Simulation summary

Formula; Symmetry; Case; Method; Remark; Result; experiment
MnPd2Ge; Fm-3m; lattice parameters set to MnCo2Ge values; DFT (r2SCAN); -; magnetization M 0.99 μ_B/atom; unstrained MnPd2Ge (L2_1, Fm-3m): saturation moment per atom 0.8 μB (additional phase present)
PbSrHf2O6; P4/mmm; -; HSE06@PBE; -; computed energy band gap 4.66 eV; -
HfSn3Se8; -; ultrathin sheet, under an in-plane biaxial strain of +1%; DFT-PBEsol; -; E_vac − EF 5.87 eV; -
ordered MgSe0.4Te0.6; C2/m; +2.25% shear, axes [100] and [010]; SCAN; -; computed minimum direct band gap 1.366 eV; -
SiSeI2; C2/m; -; rev-vdW-DF2; doubtful; cell volume per atom 32.1 A^3/atom; -
Ba5As3H; P6_3/mcm; lattice parameters set to Sr5As3H values; DFT (LDA); -; computed minimum direct band gap 0.370 eV; -
ordered Hf0.75Zr0.25O2; P1; +4.5% shear, axes [010] and [001]; DFT (r2SCAN); -; "mean nearest-neighbour distance 2.067 Å; minimum first-shell distance around O 2.023 Å; distance from O to its farthest first-shell neighbor 2.325 Å"; -
PbSb2O6-type SrSb2O6; -; -; DFT-PBE; -; cell volume per atom 15.1 A^3/atom; volume 14.35 Å³/atom (294 K, diffraction)
Pt2ZrS5Se; P3m1; -; PBE+D3(BJ); -; DOS near EF (about ±0.2 eV) 0.135 states/eV per atom; -
PrLaAl2Si2; Imm2; -; DFT-PBE; -; "DOS near EF (about ±0.2 eV) 1.205 states/eV per atom; spin polarization near the Fermi level 75.72 %; largest local magnetic moment (spin contribution) 2.033 Bohr magnetons"; -
ZrSe2; P-3m1; -3% uniaxial deformation along [11-20]; DFT (LDA); -; cell volume per atom 23.5 A^3/atom; -
VSnO4; Pnc2; -; rSCAN; -; formation energy per atom -2.23 eV/atom; -
YPbPTe; P4/mmm; -; DFT-PBE; without LO-TO splitting; maximum zone-center phonon frequency (no LO-TO splitting) 164 cm^-1; -
Ta2O5; Cm; +4.5% [001] uniaxial strain, lateral dimensions fixed; DFT-PBE; -; computed minimum direct band gap 3.019 eV; unstrained Ta2O5 (Amm2): band gap 4.0 eV (powder, diffuse reflectance)
chalcopyrite AgGaSe2; -; under biaxial strain of -1.2% in the (001) plane; DFT-PBEsol; -; computed energy band gap 0.25 eV; unstrained AgGaSe2 (chalcopyrite, I-42d): band gap 1.83 eV (300 K)
Pb3C2Ge; Imm2; -; DFT-PBEsol; -; formation energy per atom 1.13 eV/atom; -
SnHgS2; P-4m2; -; DFT-PBEsol; -; "ρ_calc 5.467 g/cm³; mean nearest-neighbour distance 2.617 Å; unit-cell edge length a 4.305 Å; unit-cell parameter c 6.283 Å; average distance from the Sn site to its 4 nearest neighbors 2.771 Å"; -
Pb3BrI5; P3m1; -; optB88-vdW; without LO-TO splitting; maximum zone-center phonon frequency (no LO-TO splitting) 125 cm^-1; -
FeCoAs2; Pmn21; -1.2% biaxial strain in the (001) plane; DFT-PBEsol; -; "unit-cell edge length a 3.358 Å; lattice parameter b 5.134 Å; unit-cell parameter c 5.869 Å; ρ_calc 8.685 g/cm³; mean nearest-neighbour distance 2.280 Å; minimum first-shell distance around Fe 2.284 Å"; -
Co2Pt3PdNi2; Pmm2; -2% biaxial strain in the (100) plane; EAM (force field); -; cell volume per atom 12.6 A^3/atom; -
ordered PbS0.5Se0.5; P4/mmm; -; PET-OMAD-S (machine-learned potential); -; bulk modulus B 50 GPa; -
rhombohedral KNbO3; R3m; -; DFT (r2SCAN); -; formation energy per atom -2.83 eV/atom; KNbO3 (orthorhombic perovskite, Amm2): formation enthalpy -1336 kJ/mol (powder, 298 K, oxide melt solution calorimetry with thermochemical cycle)
wurtzite GaP; P6_3mc; -0.8% uniaxial deformation along [0001]; DFT-PBEsol; without LO-TO splitting; maximum zone-center phonon frequency (no LO-TO splitting) 372 cm^-1; unstrained GaP (zincblende, F-43m): highest zone-centre phonon 365 cm⁻¹ (quoted experimental phonon frequency)
CoNiSi4; P4/mmm; under biaxial strain of -4.5% in the (001) plane; GFN1-xTB (tight binding); -; cell volume per atom 14.2 A^3/atom; -
CaSrNF; R3m; -; DFT-PBEsol; -; "unit-cell edge length a 3.619 Å; unit-cell parameter c 17.79 Å; ρ_calc 3.969 g/cm³; mean nearest-neighbour distance 2.496 Å; minimum first-shell distance around F 2.636 Å; distance from F to its farthest first-shell neighbor 2.696 Å"; -
Sn2SbNbO6; Pmm2; -; rev-vdW-DF2; -; formation energy per atom -1.78 eV/atom; -
Ta2Nb2Si3Ge; Pm; +1.5% biaxial strain in the (001) plane; TPSS; -; DOS near EF (about ±0.2 eV) 0.444 states/eV per atom; -
ordered HgS0.2Se0.6Te0.2; Imm2; -; r2SCAN+rVV10; -; formation energy per atom -0.21 eV/atom; -
La4InSnSi4; P4/m; -; DFT (r2SCAN); -; DOS near EF (about ±0.2 eV) 0.433 states/eV per atom; -
CoAg4Al7; P2/m; under 4 GPa; DFT (LDA); -; DOS near EF (about ±0.4 eV) 0.401 states/eV per atom; -
ordered Sn0.25Ge0.75; P-4m2; under biaxial strain of +2% in the (110) plane; DFT-PBE; -; cell volume per atom 28.1 A^3/atom; -
Pt2GeSi; P4/mmm; -; PET-OMat-S (machine-learned potential); -; cell volume per atom 15.8 A^3/atom; -